| crystal | symmetry | case | method | remark | result | experiment |
|---|---|---|---|---|---|---|
| HfV2N | P4/nmm | - | WC | - | calculated band-gap energy 0.00 eV | - |
| ordered Ge0.25Si0.75 | P-6m2 | under biaxial strain of -3% in the (0001) plane | r2SCAN meta-GGA | - | perpendicular strain ε_⊥ along the (0001) normal 0.962 % | - |
| InAl2P2Sb | Cm | - | DFT (PBEsol) | - | atomic volume 24.6 Å³ per atom | - |
| Ta3Ru2In3 | P-62m | - | HSE06 hybrid DFT | - | atomic volume 18.0 Å³ per atom | - |
| ordered Mo0.375W0.625 | I-4m2 | - | DFT (PBEsol) | - | frequency of the lowest Γ-point optical mode (negative values denote imaginary frequencies) 130.4 1/cm; phonon-limited in-plane resistivity ρ_ab at 300 K 5.733 micro-ohm cm; phonon contribution to the c-axis resistivity at 300 K 5.826 micro-ohm cm; λ_ep 0.323; electron MFP at 300 K 14.59 nm | - |
| Ti3Si | Pm-3m | - | r2SCAN meta-GGA | doubtful: the average over energy may be far from the value at the Fermi level itself, and can even change the other way | DOS within ~0.2 eV of E_F 1.014 states/eV per atom | - |
| LaTa2Ir2 | I4/mmm | - | DFT-LDA | - | DOS within ~0.2 eV of E_F 0.646 states/eV per atom | - |
| AlN | F-43m | +2.4% shear strain between [001] and [110] | MEAM (force field) | - | frequency of the lowest Γ-point optical mode (negative values denote imaginary frequencies) 804.2 1/cm | - |
| ordered YTaGe0.5Si0.5 | P4mm | - | PET-OMat-S (machine-learned potential) | without LO-TO splitting | highest phonon wavenumber at q = 0 (without LO–TO splitting) 295 1/cm | - |
| Pb2WO5 | C2/c | - | HSE12 | - | calculated band-gap energy 3.31 eV | band gap = 3.4 eV (powder, UV/Vis reflectance edge) |
| Ti4PdAg3 | P4/mmm | - | r2SCAN meta-GGA | - | D_calc 7.871 g/cm³; nearest-neighbor distance averaged over all atoms 2.783 Å; cell parameter a 2.793 Å; unit cell dimension c 16.80 Å; avg. 1NN shell distance (Ti site) 2.937 Å | - |
| LiLu2AuO2Te2 | P-4m2 | - | PBEsol+D3 | - | calculated minimum direct band gap 0.936 eV | - |